DFT results

At the HSE06 level, Al3 As2 B1 N2 in Cm shows a computed minimum direct band gap of 0.648 eV.
At the DD-r2SCANH level, Cl1 Sb1 Se1 in P2_1/m (with the lattice vectors of AsSeCl) shows a computed minimum direct band gap of 1.432 eV.
At the BLYP level, scheelite-type BaWO4 in I41/a (-2% biaxial strain in the (001) plane) shows a computed minimum direct band gap of 4.919 eV.
According to HSE06, Al1 In2 N3 in I-4m2 ((001) plane strained biaxially by +1.5%, remaining dimensions unchanged) has a computed minimum direct band gap of 1.428 eV.
At the HSE06 level, dipotassium diselenide (KSe) in Immm shows a computed minimum direct band gap of 2.284 eV.
According to SCAN, ordered CdSn0.5Ge0.5P2 in I-4 has a computed minimum direct band gap of 0.867 eV.
At the PBEsol level, C2 Na2 Pd1 in P-3m1 shows a computed minimum direct band gap of 0.804 eV. In the lab, it shows a smallest direct gap of 2.09 eV (powder, diffuse reflectance).
At the MN12-SX level, Bi1 Cl6 In1 in P312 shows a computed minimum direct band gap of 4.021 eV.
At the HSE06 level, H5 In1 K2 in P4/mmm shows a computed minimum direct band gap of 2.470 eV.
According to HSE06, As4 Ga5 N1 in I-4 has a computed minimum direct band gap of 1.168 eV.
At the HSE06 level, Pb2 Se6 Sn3 Zn1 in C2/m shows a computed minimum direct band gap of 0.791 eV.
According to HSE06, lanthanum orthoantimonate (LaSbO4) in I4_1/a has a computed minimum direct band gap of 4.680 eV.
At the r2SCAN level, ilmenite-type ZnTiO3 in R-3 shows a computed minimum direct band gap of 3.506 eV. Experiment gives ZnTiO3 (R-3) a band gap of 3.1 eV.
At the M06-SX level, Be1 N4 Sn2 Zn1 in I-4 (with the lattice vectors of BeZnGe2N4) shows a computed minimum direct band gap of 2.726 eV.
At the r2SCAN+rVV10 level, As1 F1 Sr1 Zn1 in P4/nmm (with the lattice vectors of BaZnAsF) shows a computed minimum direct band gap of 0.975 eV.
According to r2SCANh, titanium disulfide (TiS2) in P2_1/c has a computed minimum direct band gap of 1.147 eV.
According to LDA, Ir1 Sn1 Te1 in P2_1/c ((001) plane strained biaxially by -4.5%, remaining dimensions unchanged) has a computed minimum direct band gap of 0.673 eV.
According to HSE06, Al2 As2 Ga1 P1 in I-4m2 (+2% uniaxial deformation along [001], cell otherwise fixed) has a computed minimum direct band gap of 2.217 eV.
According to GLLB-SC, Mg1 Te6 Zn5 in P3m1 (under biaxial strain of +1.6% in the (10-10) plane) has a computed minimum direct band gap of 1.823 eV.
At the HSE12 level, C1 Ge3 Hf1 Si3 in R3m shows a computed minimum direct band gap of 1.914 eV.
At the GW (G0W0@r2SCAN) level, Ca1 Ga2 Mg2 N4 in Cm shows a computed minimum direct band gap of 2.978 eV.
According to HSE06, Cd3 Pb1 Se4 in Cm has a computed minimum direct band gap of 2.176 eV.
At the HSE06@PBE level, CaF2 in P42/mnm shows a computed minimum direct band gap of 9.030 eV. As measured, CaF2 (Fm-3m) has a smallest direct gap of 12.1 eV (far-UV reflectance).
According to HSE06, scheelite-type lutetium orthovanadate (at p = 20 GPa) has a computed minimum direct band gap of 4.398 eV. Experimentally, LuVO4 (I41/amd) at ambient pressure has a band gap of 3.87 eV (luminescence excitation spectra).
According to rVV10, BaCaAg2Te2F2 in P4mm has a computed minimum direct band gap of 1.192 eV.
According to B1WC, Al2 Ca1 Te4 in I422 has a computed minimum direct band gap of 2.296 eV.
According to DD-r2SCANH, Hg2Zn4S3Se3 in P3m1 has a computed minimum direct band gap of 1.745 eV.
According to QSGW, magnesium cyanamide (MgCN2) in R-3m (shear strain of +2.25% between the [11-20] and [1-100] directions) has a computed minimum direct band gap of 7.421 eV.
According to HISS, 3R-YCuO2 (uniaxial [11-20] strain of +1%) has a computed minimum direct band gap of 4.598 eV.
According to GW (G0W0@HSE06), C1 Cu1 N1 Se1 in R3m has a computed minimum direct band gap of 3.550 eV.
According to GW (G0W0@HSE06), B2 Ba2 Cd1 O6 in C2/m has a computed minimum direct band gap of 5.871 eV.
According to r2SCAN+D3(BJ)-ATM, Ga2 Mg3 O6 in R3m has a computed minimum direct band gap of 3.399 eV.